Calculated properties

We ran PET-OMAD-S (machine-learned potential) on Zn2SeTe (P3m1, no. 156) (+2% biaxial strain in the (10-10) plane) and found that its volume is 26 Å³ per atom.
When NbAsP (Cm, no. 8) is calculated with DFT-PBEsol, the volume is 17 Å³ per atom.
Experimentally, ZrNBr (Pmmn) has a volume of 21.37 Å³/atom (diffraction). We ran MACE-MPA-0+D3(BJ) (machine-learned potential) on FeOCl-type zirconium nitride bromide and found that its volume is 21 Å³ per atom.
When NaBiNb2O6 (Fm-3m, no. 225) is calculated with DFT-PBEsol, the volume is 13 Å³ per atom.
In experiments on CrP (Pnma), the volume is 12.47 Å³/atom (diffraction). When MnP-type chromium phosphide (Pnma, no. 62) is calculated with DFT-PBEsol, the volume is 12 Å³ per atom.
When titanium monosilicide (Cmmm, no. 65) is calculated with DFT-PBE, the volume is 15 Å³ per atom.
When K2WAgF6 (Fm-3m, no. 225) is calculated with CHGNet 0.3.0 (machine-learned potential), the volume is 19 Å³ per atom.
When HgBiO2 (P4mm, no. 99) (at 2 GPa) is calculated with DFT-PBE, the volume is 18 Å³ per atom.
We ran DFT-PBE on PZT 50/50 (P4mm, no. 99) and found that its volume is 14 Å³ per atom.
We ran DFT (LDA) on ScInN2 (R-3m, no. 166) (-2.4% biaxial strain in the (0001) plane) and found that its volume is 11 Å³ per atom.
When InN (P63mc) is measured, the volume is 15.39 Å³/atom (diffraction). When indium nitride (P-6m2, no. 187) is calculated with MACE-MPA-0 (machine-learned potential), the volume is 13 Å³ per atom.
In the lab, W (Im-3m) shows a volume of 15.85 Å³/atom (diffraction). When alpha-tungsten is calculated with LAK, the volume is 16 Å³ per atom.
We ran DFT-PBE on YScTa2O8 (I-4) and found that its volume is 12 Å³ per atom.
Measurements on unstrained HfO2 (P21/c) find a volume of 11.53 Å³/atom (diffraction). When monoclinic HfO2 (P21/c) (-2% uniaxial strain along [001]) is calculated with PET-MAD-S 1.6 (machine-learned potential), the volume is 11 Å³ per atom.
We ran DFT (LDA) on Mg3SSeTe (Imm2, no. 44) and found that its volume is 27 Å³ per atom.
Experiment gives PbZrO3 (Pbam) a volume of 14.27 Å³/atom (100 K, diffraction). When cubic PbZrO3 (Pm-3m) is calculated with revPBE, the volume is 15 Å³ per atom.
We ran PW91 on Zr2TiN3 (P2/m, no. 10) and found that its volume is 11 Å³ per atom.
As measured, TiO2 (P42/mnm) has a volume of 10.41 Å³/atom (diffraction). We ran DFT-PBE on titanium dioxide (P3_121, no. 152) and found that its volume is 20 Å³ per atom.
When InNbS4 (Cmmm) is calculated with CHGNet 0.3.0 (machine-learned potential), the volume is 24 Å³ per atom.
Measurements on Fe2TeO6 (P42/mnm) find a volume of 10.69 Å³/atom (diffraction). When inverse trirutile iron tellurate (no spin) is calculated with DFT-PBEsol, the volume is 10 Å³ per atom.
When PtTl4 (Im-3m, no. 229) (at 3 GPa) is calculated with DFT-r2SCAN, the volume is 27 Å³ per atom.
We ran DFT-PBE on Ga3AlSb3As (Amm2, no. 38) (-1.2% biaxial strain in the (001) plane) and found that its volume is 28 Å³ per atom.
In experiments on TlS (I4/mcm) at ambient pressure, the volume is 25.76 Å³/atom (diffraction). When tetragonal TlS (I4/mcm) (at 8 GPa) is calculated with DFT-PBEsol, the volume is 21 Å³ per atom.
We ran DFT-r2SCAN on Sr2LaTaO6 (Pmm2, no. 25) (at 2 GPa) and found that its volume is 17 Å³ per atom.
We ran DFT-PBEsol on Ni3Au4 (Cm, no. 8) (spins ferromagnetic) and found that its volume is 14 Å³ per atom.
In experiments on Si3N4 (P63/m) at ambient pressure, the volume is 10.39 Å³/atom (200 K, diffraction). We ran DFT-PBEsol on beta-Si3N4 (P63/m) (at 5 GPa) and found that its volume is 10 Å³ per atom.
Experimentally, CoNbO4 (C2/m) at ambient pressure has a volume of 11.76 Å³/atom (diffraction). When CoNbO4 (Cmmm, no. 65) (at 15 GPa) is calculated with DFT-PBEsol, the volume is 10 Å³ per atom.
As measured, Zr3Ga2 (P4/mbm) has a volume of 19.94 Å³/atom (diffraction). We ran DFT-PBE on Zr3Ga2 (P4/mbm, no. 127) and found that its volume is 20 Å³ per atom.
We ran DFT-PBEsol on HfTa4C2N3 (R3m, no. 160) (at 8 GPa) and found that its volume is 11 Å³ per atom.
When MnZnAl4Te8 (C2, no. 5) (+1% biaxial strain in the (001) plane) is calculated with MACE-MPA-0 (machine-learned potential), the volume is 32 Å³ per atom.
We ran PET-OMAD-S (machine-learned potential) on AgCu5Sn2 (Pm, no. 6) (+0.75% uniaxial strain along [100]) and found that its volume is 15 Å³ per atom.
When TiPtSi2 (Pmn2_1, no. 31) is calculated with DFT-PBEsol, the volume is 14 Å³ per atom.